Calculated properties

V3GeSe8, nanosheet, +2.4% equibiaxial in-plane strain
functional: DFT-PBE
net spin moment: 0.06 μ_B/atom

Cr4OS3Br4 in Pmm2, No. 25
functional: rev-vdW-DF2
net spin moment: 1.00 μ_B/atom

LiSr2Co3O6 in Fmmm, No. 69
functional: DFT-r2SCAN
net spin moment: 0.05 μ_B/atom

Ba4V2O9 in P63/m, No. 176
functional: DFT-r2SCAN
net spin moment: 0.00 μ_B/atom

Ni in Fm-3m
functional: DFT-PBE
net spin moment: 0.63 μ_B/atom
experimental value: saturation moment per atom = 0.6 μB (fcc)

KLaVO4 in Pbcm, No. 57
functional: PBE+U
net spin moment: 0.00 μ_B/atom

VO2 in Pmc21, No. 26, under 3 GPa pressure
functional: DFT (LDA)
remark: not the ground state; doubtful: the cells may differ in a second way, such as a distortion that only some of them made, so their differences needn't come from the stated change
net spin moment: 0.01 μ_B/atom

CoCl2 in P-3m1, No. 164
functional: DFT-PBEsol
net spin moment: 1.00 μ_B/atom

IrCo4Ni2 in Cm, +3.6% shear strain between [100] and [010]
functional: DFT (LDA)
net spin moment: 0.95 μ_B/atom

ZnV2O4 in I41/amd, -1.2% uniaxial strain along [110]
functional: DFT-PBE
net spin moment: 0.00 μ_B/atom

half-Heusler NiMnSb in F-43m, No. 216
functional: DFT-PBE
net spin moment: 1.33 μ_B/atom
experimental value: saturation moment per atom = 1.283 μB

Sr3CuFe2O6 in P4/mmm, +2.25% uniaxial strain along [100]
functional: DFT-PBEsol
net spin moment: 0.57 μ_B/atom

Zn2MnSi in Fm-3m, at 12 GPa
functional: DFT (LDA)
net spin moment: 0.61 μ_B/atom

CoCuAl2 in P4/mmm, +1.5% uniaxial strain along [100], other dimensions held
functional: AM05
net spin moment: 0.07 μ_B/atom

MnFeSSe, nanosheet, +1.2% in-plane uniaxial strain perpendicular to the shortest lattice vector
functional: DFT (LDA)
remark: doubtful
net spin moment: 0.30 μ_B/atom

FeCoPtNi in Pmmm
functional: DFT (LDA)
net spin moment: 1.38 μ_B/atom
experimental value: FeCoPtNi (alloy, Fm-3m): saturation moment per atom = 1.452 μB (50 K, isothermal magnetization)

Cs2AgCoF6 in Fm-3m, No. 225
functional: DFT-PBEsol
net spin moment: 0.34 μ_B/atom

LaGdB12 in Fm-3m, No. 225, -1% [110] uniaxial strain
functional: DFT-PBEsol
net spin moment: 0.48 μ_B/atom

GaMn in Pm-3m, No. 221
functional: RPBE
remark: not the ground state
net spin moment: 0.00 μ_B/atom

Na3GdBr6 in R3, No. 146, uniaxially strained by +1.5% along [0001], zero transverse strain
functional: DFT-PBE
net spin moment: 0.70 μ_B/atom

V4Mn2Ni3O18 in P-1, No. 2
functional: PBE+U
net spin moment: 0.37 μ_B/atom

FePdPt2 in Pmmm, No. 47, shear strain of +2.25% between the [010] and [100] directions
functional: DFT-PBEsol
net spin moment: 0.00 μ_B/atom

MnS in R-3m, No. 166, (0001) in-plane biaxial strain of +1.6%
functional: RPBE
net spin moment: 0.00 μ_B/atom

La2RuMnO6 in Fm-3m
functional: WC
net spin moment: 0.40 μ_B/atom